DFT results

We ran DFT (PBEsol) on Mn$_{2}$Pd$_{3}$Ni$_{3}$ in Pmmm, orthorhombic (remark: without LO-TO splitting) and found that its ω$_{max}$(Γ) is 262 cm⁻¹. We ran MACE-MPA-0 (machine-learned potential) on LaNa₂O₆Ru in Fm3̄m, #225 (remark: without LO-TO splitting) and found that its ω$_{max}$(Γ) is 756 cm⁻¹. We ran SevenNet-l3i5 (machine-learned potential) on CrAu$_{3}$ in I4/mmm, tetragonal (remark: without LO-TO splitting) and found that its ω$_{max}$(Γ) is 146 cm⁻¹. When B4P3As in P3m1 is calculated with GFN1-xTB (tight binding) (remark: without LO-TO splitting), the ω$_{max}$(Γ) is 773 cm⁻¹. When VRhCoPt in Pmmm, orthorhombic is calculated with DFT (PBEsol) (remark: without LO-TO splitting), the ω$_{max}$(Γ) is 241 cm⁻¹. In the lab, CS2 (Cmce) at ambient pressure shows a highest zone-centre phonon of 1530 cm⁻¹ (ATR infrared). We ran rVV10 on CS2 in P42/mnm (at 0.5 GPa) (remark: without LO-TO splitting) and found that its ω$_{max}$(Γ) is 1482 cm⁻¹. We ran PET-OMat-S (machine-learned potential) on Ba4AgP in P2/m (remark: without LO-TO splitting) and found that its ω$_{max}$(Γ) is 178 cm⁻¹. When C$_{6}$H$_{2}$B$_{2}$F$_{2}$Se$_{4}$ in P$\bar{1}$, triclinic is calculated with HSE06+D3(BJ) (remark: without LO-TO splitting), the ω$_{max}$(Γ) is 3190 cm⁻¹.